Q: What does LDA give for Ca4TeSIBr (space group P2/m, no. 10)?
A: The volume is 27.3 Å³ per atom.

Task: estimate the r2SCAN result for LaIr3Ge2 (space group P6/mmm).
Answer: volume 17.7 Å³ per atom

Task: estimate the PET-OMAD-S+D3(BJ) (machine-learned potential) result for LiZrRhPb (space group F-43m, no. 216).
Answer: volume 16.3 Å³ per atom

Task: estimate the r2SCAN result for TiIrCoGe (space group I-4m2, no. 119) (ε_[001] = -1%, uniaxial).
Answer: volume 13.2 Å³ per atom

Task: estimate the WC result for Te (space group R-3, no. 148) (1.5 GPa).
Answer: volume 32.2 Å³ per atom
When Te (P3221) at ambient pressure is measured, the volume is 33.77 Å³/atom (diffraction).

Q: What does PBEsol give for V4MoAl (space group P4/mmm, no. 123) (2 GPa)?
A: The volume is 13.5 Å³ per atom.

Task: estimate the PBEsol result for Ir4Ni (space group Immm).
Answer: volume 13.4 Å³ per atom

Q: What does PBEsol give for Ga3VO7 (space group R3m, no. 160)?
A: The volume is 11.9 Å³ per atom.

Task: estimate the HISS+SOC result for In2GeTe (space group I-42d, no. 122).
Answer: volume 32.1 Å³ per atom

Q: What does vdW-DF3-opt1 give for InGaSe2 (space group P3m1, no. 156) (2 GPa)?
A: The volume is 25.0 Å³ per atom.

Task: estimate the r2SCAN+D3(BJ) result for Sn2SiS2Se4 (space group P3m1, no. 156) (2 GPa).
Answer: volume 22.2 Å³ per atom

Q: What does r2SCAN give for W4SiC2P (space group P-6m2)?
A: The volume is 12.8 Å³ per atom.

Task: estimate the LDA result for SiGe (space group P-4m2, no. 115) (ε_[100] = +2%, uniaxial).
Answer: volume 21.2 Å³ per atom

Q: What does vdW-DF3-opt1 give for Rb2GaScO4 (space group P2/m, no. 10)?
A: The volume is 13.8 Å³ per atom.

Q: What does LDA give for Os (space group P63/mmc, no. 194)?
A: The volume is 13.6 Å³ per atom.
Measurements on it find a volume of 13.99 Å³/atom (diffraction).

Task: estimate the r2SCAN+SOC result for Pt2AgCu5 (space group P4/mmm, no. 123).
Answer: volume 13.2 Å³ per atom

Q: What does PBEsol give for YScPt2Sb2 (space group P-4m2)?
A: The volume is 22.1 Å³ per atom.

Task: estimate the LDA result for MgAl2Se4 (space group P-42m, no. 111).
Answer: volume 24.3 Å³ per atom

Task: estimate the r2SCAN+SOC result for Au3Al (space group P4/mmm, no. 123).
Answer: volume 16.7 Å³ per atom

Task: estimate the PBEsol result for InAl2NP2 (space group Imm2, no. 44) (4 GPa).
Answer: volume 17.5 Å³ per atom

Task: estimate the PBEsol result for Co2NiAl (space group P4/mmm, no. 123) (12 GPa).
Answer: volume 10.4 Å³ per atom

Task: estimate the r2SCAN result for PbO2 (space group I41/amd, no. 141).
Answer: volume 16.0 Å³ per atom
In the lab, PbO2 (P42/mnm) shows a volume of 13.88 Å³/atom (diffraction).

Q: What does PET-OMat-S (machine-learned potential) give for chalcopyrite CuAlSe2 (space group I-42d, no. 122)?
A: The volume is 22.2 Å³ per atom.
Experiment gives it a volume of 21.54 Å³/atom (diffraction).

Task: estimate the PBEsol result for MgGaNO (space group Pca21, no. 29).
Answer: volume 11.8 Å³ per atom

Task: estimate the r2SCAN result for Hg2Cd2SeTe3 (space group Fmm2).
Answer: volume 33.7 Å³ per atom

Task: estimate the r2SCAN result for PdCu2 (space group C2/m) (at 2 GPa).
Answer: volume 12.6 Å³ per atom

Task: estimate the PET-OMAD-S+D3(BJ) (machine-learned potential) result for MgGa2Se4 (space group R-3m, no. 166).
Answer: volume 22.8 Å³ per atom

Task: estimate the r2SCAN+SOC result for ZrScAg8 (space group P4/m, no. 83).
Answer: volume 17.8 Å³ per atom

Task: estimate the Stillinger-Weber (force field) result for ZnCdSSe (space group Cm, no. 8) (-1% (001) biaxial strain).
Answer: volume 23.5 Å³ per atom

Q: What does r2SCAN give for GaBNSb (space group P3m1, no. 156) (+1.2% (0001) biaxial strain)?
A: The volume is 15.4 Å³ per atom.

Q: What does r2SCAN give for NbAgCo3Ni (space group R3m, no. 160)?
A: The volume is 12.8 Å³ per atom.

Task: estimate the SCAN+rVV10 result for V4CrNi (space group P4/mmm, no. 123).
Answer: volume 12.2 Å³ per atom